Calculated properties

When a (110)-oriented AgGaMgPt surface in F4̄3m (11.1 Å film) is calculated with HISS (remark: doubtful: it includes the strain energy of another functional's geometry), the surface energy σ is 0.94 J/m^2.
When a neutral vacant O site (site 5 of 5) in Lu₂O₇Si₂ in P2₁/m (44-atom cell, from the pure elements) is calculated with HSE06, the E_form is 6.02 eV.
We ran WC on the (001) surface of PtAg2 in P2/m (12.3 Å film) (remark: doubtful: it includes the strain energy of another functional's geometry) and found that its surface energy σ is 1.37 J/m^2.
When the (11-20) surface of TaWMo2C4 in P3m1 (7.3 Å film) is calculated with r2SCAN+SOC, the density of states within about 0.2 eV of the Fermi energy is 0.510 states/eV per atom.
We ran r2SCAN on Ti on the Hf site (next to 5 Hf, 4 Rh and 4 Zr) in Hf₃Rh₂Zr in P4mm (1 in 12) and found that its density of states within about 0.4 eV of the Fermi energy is 0.728 states/eV per atom.
We ran r2SCAN on a neutral vacant Ba site in Ba₂O₉V₅ in P4/mmm (32-atom cell) and found that its density of states within about 0.4 eV of the Fermi energy is 0.363 states/eV per atom.
When Fe on the Zn site in Ag₂I₄Zn in Pmn2₁ (1 in 4) is calculated with MS-PBEl (remark: doubtful: it includes the strain energy of another functional's geometry), the energy of substitution is 1.00 eV.
We ran r2SCAN on a neutral vacant Fe site in FeMn₇ in Fm3̄m (32-atom cell, Mn-rich) (remark: doubtful) and found that its E_form is 2.77 eV.
When Sb on the Ti site (15-fold site) in hexagonal Si₃Ti₅ (1 in 20) is calculated with r2SCAN+SOC, the density of states within about 0.4 eV of the Fermi energy is 0.710 states/eV per atom.
When a (100)-oriented Fe₇Si surface in I4/mmm (7.9 Å film) is calculated with HISS, the computed band-gap energy is 0.00 eV.
We ran vdW-DF2 on Au₄GeZn in Fddd and found that its computed band-gap energy is 0.00 eV.
In the lab, B4Mg (Pnma) shows a = 5.464, b = 4.428, c = 7.472 Å (diffraction, on the paper's own axes). We ran PBEsol on B₄Mg in Pnma and found that its unit cell dimension a is 5.435 Å, its cell parameter along the b axis is 4.380 Å and its lattice parameter c is 7.421 Å.
We ran LDA on a (001)-oriented In₂Se surface in Cmcm (9.0 Å film) and found that its workfunction is 4.24 eV.
When a (100)-oriented Ca₂MgPd₂ surface in Immm (10.8 Å film) is calculated with r2SCAN, the surface energy σ is 0.96 J/m^2.
When a (100)-oriented GeSnTe₂ surface in Fdd2 (10.8 Å film) is calculated with r2SCAN, the E_vac − E_CBM is 4.38 eV.
When a neutral Pu-on-Na antisite (site 2 of 3) in Na5PuO6 in C2/m (36-atom cell, from the pure elements) is calculated with MACE-MPA-0 (machine-learned potential), the E_form is -4.89 eV.
When a (001)-oriented CdPb₂S₃ surface in Cmcm (8.7 Å film) is calculated with r2SCAN, the surface energy σ is 0.27 J/m^2.
When AgRuScY in P4mm is calculated with HSEsol, the density of states within about 0.4 eV of the Fermi energy is 0.433 states/eV per atom.
When Pb on the Fe site (site 2 of 2) in Fe₂KRbSe₄ in C2 (1 in 8) is calculated with HSE06, the energy of substitution is 1.64 eV.
When neutral antisite Te on the S sublattice (site 2 of 4) in Cd₃S₄Te₂Zn₃ in P3m1 (36-atom cell) is calculated with HSE06, the computed largest spacing between adjacent energy levels near the Fermi level is 1.385 eV and the computed energy separation between the highest filled and lowest empty states is 1.385 eV.
When a neutral vacant Pd site (4-fold site) in As₄La₂MgPd₃ in P4̄m2 (40-atom cell) is calculated with PBEsol, the density of states within about 0.4 eV of the Fermi energy is 0.354 states/eV per atom.
We ran HSE06 on Rh on the Ti site in β-Ba₂O₄Ti (1 in 4) (remark: doubtful) and found that its computed largest spacing between adjacent energy levels near the Fermi level is 2.093 eV.
When a (001) surface slab of Ag₄Se₅Sn (about 8 Å thick, with Ti for the outermost Sn) is calculated with PBEsol, the workfunction is 5.69 eV.
We ran HISS+SOC on a (010)-oriented AgBiSe₃Sr surface in P2₁/m (4.2 Å film) (remark: doubtful: it includes the strain energy of another functional's geometry) and found that its surface energy σ is 0.32 J/m^2.